Calculated properties

BiHf17Ti6O48 [Cm, monoclinic] | r2SCAN meta-GGA | theoretical density: 8.98 g cm⁻³ | energy relative to the most stable decomposition products: 44 meV/atom | cohesive energy per atom: 7.35 eV per atom
(10-13) Co2RuAl3 surface [P-3m1, trigonal], no spin | r2SCAN meta-GGA | surface energy per unit area: 2.81 J/m²
(110) Cu4Si surface [P2_13, cubic], slab: large | BEEF-vdW, on RPBE's structures | BEEF-vdW chlorine adsorption energy E_ads: -1.10 eV | adsorption energy ΔE_ads of OH calculated with the BEEF-vdW functional: -0.50 eV | BEEF-vdW adsorption energy difference E_ads(Cl) − E_ads(OH): -0.60 eV
Ba2AuO3 [Immm, orthorhombic] | r2SCAN+rVV10 | modulus of rigidity: 39 GPa | Young modulus: 103 GPa
NiCr2O7 (nickel dichromate) [Pa-3, cubic], (100)-oriented surface | r2SCAN+U | H2O adsorption energy at a metal or metalloid cation site: -0.90 eV | NH3 adsorption energy at a metal or metalloid cation site: -1.36 eV | adsorption energy difference (H2O minus NH3) at a metal or metalloid cation site: 0.45 eV
GaSiTe [R-3m] | r2SCAN+D4 | magnetization M: 0.00 μB/atom
KNaCdTe2 [Cmc2_1, orthorhombic] | r2SCAN+rVV10 | magnetization M: 0.00 μB/atom
In8Ga7MoF32 [Pm, monoclinic] | r2SCAN meta-GGA (remark: the magnetic order is undecided) | largest site-resolved magnetic moment: 1.65 Bohr magnetons | saturation magnetization: 0.05 T | magnetic energy difference ΔE = E_other − EFM (lowest-energy other order): 0.0 meV per magnetic atom
A-site-ordered perovskite YCu3V4O12, neutral vacancy on the O sublattice | r2SCAN meta-GGA | vacancy-induced change in total magnetic moment: 2 Bohr magnetons
(211) cubic barium titanate surface | r2SCAN+rVV10 (remark: may be polar) | surface energy per unit area: 2.44 J/m²
Rb2Sn2O3 [I2_13, cubic] | r2SCAN meta-GGA | volume per atom: 23.3 A^3/atom [lab value: Rb2Sn2O3 (R-3m): volume = 23.07 Å³/atom (diffraction)]
GaTaW8Se3S15 [P3m1] | HSE06 hybrid DFT | computed min. direct gap: 1.99 eV
ZrS3 (zirconium trisulfide) [P2_1/m, monoclinic] | DD-r2SCANH with spin-orbit coupling | difference between the lowest direct and fundamental band gaps (E_dir − Eg) in DD-r2SCANH: 0.09 eV
La18Pd15ZnSn14 [Amm2] | r2SCAN meta-GGA | magnetization M: 0.00 μB/atom
KTa6Si6N15 [P-62m, hexagonal] | r2SCAN meta-GGA | formation energy: -1.26 eV per atom
V3Mn4Al [Pmmm, orthorhombic] | r2SCAN meta-GGA | B0: 99 GPa
(01-18) ScNi4As2 surface [R-3m, rhombohedral], no spin | r2SCAN meta-GGA | electron work function: 4.21 eV
CuZn2GaTe4 [Pc, monoclinic] | HSE06 with spin-orbit coupling | ΔEg (smallest vertical gap minus band gap, HSE06 with SOC): 0.00 eV | decrease in the HSE06 bandgap on including SOC: 0.26 eV
(20-1) Sb3AsS4Br3Cl surface [P1, triclinic] | r2SCAN meta-GGA | surface energy per unit area: 0.08 J/m²
V2O5 (vanadium pentoxide) [P1, triclinic] | HSE06 hybrid DFT | computed min. direct gap: 2.69 eV [lab value: V2O5 (Pmmn): smallest direct gap = 2.3 eV (powder, diffuse reflectance)]
wurtzite-kesterite copper zinc silicon sulfide | r2SCAN meta-GGA | volume per atom: 17.9 A^3/atom [lab value: Cu2ZnSiS4 (Pmn21): volume = 18.26 Å³/atom (296 K, diffraction)]
(001) Na4Li3Ag2Mg3Te8 surface [P1, triclinic] | r2SCAN meta-GGA | surface energy per unit area: 0.30 J/m²
chalcopyrite MgSnAs2 [I-42d, tetragonal] | HSE06+D3 | magnetization M: 0.00 μB/atom
GaAl3Sb4 [R3m, rhombohedral] | r2SCAN+rVV10 | formation energy: -0.23 eV per atom
Na3Cu(NO3)4 [R-3, rhombohedral] | r2SCAN+U+rVV10 | formation energy: -0.91 eV per atom
Ni18TlAl12Te2 [P4/mmm, tetragonal] | r2SCAN meta-GGA | theoretical density: 6.95 g cm⁻³ | energy relative to the most stable decomposition products: 34 meV/atom | cohesive energy per atom: 4.57 eV per atom | density of states at the Fermi energy: 0.47 per eV per atom
(100) Sr5CuO3(O2)3 surface [P2/c, monoclinic] | r2SCAN+U+rVV10 | surface energy per unit area: 0.61 J/m²
KMg2RhSb3O11(OH) [P-1] | r2SCAN, with faces that a learned potential relaxed and DFT didn't | nanoparticle formation energy ΔEf at a size of 5 nm, using slab models relaxed only with a machine-learned interatomic potential: -1.696 eV per atom
KNa2CuAgAuAs2 [P-1, triclinic] | r2SCAN meta-GGA | volume per atom: 22.7 A^3/atom
NiPd2Si3 [Pnma, orthorhombic] | r2SCAN meta-GGA | modulus of rigidity: 73 GPa | Young modulus: 192 GPa
MgTi3O7 [P-1, triclinic] | r2SCAN meta-GGA | modulus of rigidity: 90 GPa | Young modulus: 232 GPa
YbAl3 (ytterbium trialuminide) [P6_3/mmc, hexagonal], (0001)-oriented surface | r2SCAN meta-GGA | surface energy per unit area: 0.94 J/m²